Simulation summary

1. Ta2NbV2 in Amm2: PBEsol bulk modulus 196 GPa
2. Br$_5$InK$_2$ in C2: MACE-MPA-0 (machine-learned potential) energy of formation -1.47 eV/atom
3. CeCoGe$_3$ in I4mm: HSE06 density of states within about 0.2 eV of the Fermi level 0.411 states/eV per atom
4. LuZrSbO6 in P312: r2SCAN+D3(BJ) volume 12.8 Å³/atom
5. LaLiPbSeTe$_2$ in Cmcm: PBEsol mean electronic relative permittivity 11.79, long-wavelength refractive index (mean over directions) 3.434
6. silver(II) fluoride in P2$_1$/c, ε$_{biax}$ = +1% in the (001) plane: PET-OMat-S (machine-learned potential) volume 16.0 Å³/atom; vs experimental value: unstrained AgF2 (Pbca): volume = 13.59 Å³/atom (diffraction)
7. HfMgPtZn in F$\bar{4}$3m, ε$_{biax}$ = -0.75% in the (001) plane: HSE06 lowest optical phonon at the zone centre (negative if imaginary) 93.67 cm⁻¹
8. CoGa$_2$Rh$_3$ in P$\bar{3}$m1: HSE06 energy of formation -0.83 eV/atom